DFT results

When monoclinic GaTaSeCl4 (space group C2) (-2% uniaxial strain along [100]) is calculated with r²SCAN+rVV10 (remark: without LO-TO splitting), the highest optical phonon frequency at Γ is 363 cm-1.
When monoclinic ordered Ge0.875Sn0.125 (space group Cm) is calculated with SevenNet-0 (machine-learned potential) (remark: without LO-TO splitting), the highest optical phonon frequency at Γ is 204 cm-1. When Ge0.875Sn0.125 (alloy, diamond cubic, biaxially strained, Fd-3m) is measured, the highest zone-centre phonon is 295 cm⁻¹ (film, 125 K, Raman spectroscopy).
When SO2 (space group P212121) is calculated with HSE06+D3(BJ) (remark: without LO-TO splitting), the highest optical phonon frequency at Γ is 1391 cm-1. In the lab, SO2 (Aea2) shows a highest zone-centre phonon of 1322 cm⁻¹ (infrared absorption).
When Fe6Al3VSi2 (space group Cmmm) (-0.8% uniaxial strain along [001]) is calculated with r2SCAN (remark: without LO-TO splitting), the highest optical phonon frequency at Γ is 422 cm-1.
We ran PBEsol on orthorhombic La3NAs2 (space group Immm) (remark: without LO-TO splitting) and found that its highest optical phonon frequency at Γ is 274 cm-1.
When tetragonal Rb2Ca2SbBi (space group P4mm) (+3% uniaxial strain along [100]) is calculated with r2SCAN (remark: without LO-TO splitting), the highest optical phonon frequency at Γ is 192 cm-1.
We ran PBEsol on orthorhombic Pt2YLa (space group Amm2) (+0.8% biaxial strain in the (001) plane) (remark: without LO-TO splitting) and found that its highest optical phonon frequency at Γ is 155 cm-1.
When RhZn2Al6 (space group P-62m) is calculated with PBEsol (remark: without LO-TO splitting), the highest optical phonon frequency at Γ is 315 cm-1.